intermetallic Hf₄Pd₂Ag₅Au (space group I4mm, #107) by optPBE-vdW → cell volume per atom 18.4 Å³ per atom
Na2 Sb1 Sc1 Se4 (space group P2/m, #10) by SG4 → cell volume per atom 23.9 Å³ per atom
Sn2GeC (space group P-4m2) by LAK → cell volume per atom 23.0 Å³ per atom
VGaO₃ (vanadium gallium oxide) (space group P6₃/mmc, #194) by PBEsol → cell volume per atom 10.3 Å³ per atom
intermetallic V₄Ni₅ (space group I4/mmm, #139) by PET-OMat-S (machine-learned potential) → cell volume per atom 11.8 Å³ per atom
Cd1 S4 Se1 Zn4 (space group I4̄m2, #119) by PET-MAD-S 1.6 (machine-learned potential) → cell volume per atom 21.3 Å³ per atom
Nb2WSiGe (space group Pmc21) by r2SCAN → cell volume per atom 15.7 Å³ per atom
As1 Nb1 Se1 (space group Immm, #71) by HSE06 → cell volume per atom 18.6 Å³ per atom
La₂PdNiSb₂ (lanthanum palladium nickel antimonide) (space group P6̄m2, #187) by PET-OMat-S (machine-learned potential) → cell volume per atom 24.8 Å³ per atom
intermetallic LaY₄Al₂ (space group R3̄m, #166) by PBEsol → cell volume per atom 27.1 Å³ per atom
intermetallic MoWRu₄Ni₄ (space group Amm2, #38) by SOGGA11 → cell volume per atom 13.3 Å³ per atom
hexagonal C40 titanium disilicide by PET-OMat-S (machine-learned potential) → cell volume per atom 14.2 Å³ per atom [measured: TiSi2 (Fddd): volume = 14.14 Å³/atom (diffraction)]
Bi1 K4 Rb2 Sb1 (space group Amm2, #38) by PBEsol → cell volume per atom 45.4 Å³ per atom
BaPb3SeS3 (space group I4/mmm) by r2SCAN → cell volume per atom 29.1 Å³ per atom
Ag1 Cd1 Li1 S2 Se2 Si1 (space group P1, #1) by r2SCAN → cell volume per atom 22.9 Å³ per atom
InGa2N2As (space group Imm2) by PET-OMat-S (machine-learned potential) → cell volume per atom 16.6 Å³ per atom
Cr8B3C (space group P422) by PBEsol → cell volume per atom 9.0 Å³ per atom
HfNb₂MoC₄ (hafnium niobium molybdenum carbide) (space group C2/m, #12) by PBEsol → cell volume per atom 11.0 Å³ per atom
Ga1 La1 Se1 Te1 (space group Pm, #6) by r2SCAN → cell volume per atom 27.5 Å³ per atom
intermetallic Pt₂Co₃Rh₅Ni₆ (space group Fmm2, #42) by SevenNet-0 (machine-learned potential) → cell volume per atom 12.7 Å³ per atom
Ag2GeSTe2 (space group Cmc21) by PBEsol → cell volume per atom 27.0 Å³ per atom
VCdI4 (space group C2/m) by HSE06+D3 → cell volume per atom 35.4 Å³ per atom
intermetallic Cr₂Al₃ (space group P4₁32, #213) by PET-OMat-S (machine-learned potential) → cell volume per atom 13.8 Å³ per atom
hafnium germanate (space group I4₁/amd, #141) by LDA → cell volume per atom 11.4 Å³ per atom [measured: HfGeO4 (I41/a): volume = 10.34 Å³/atom (diffraction)]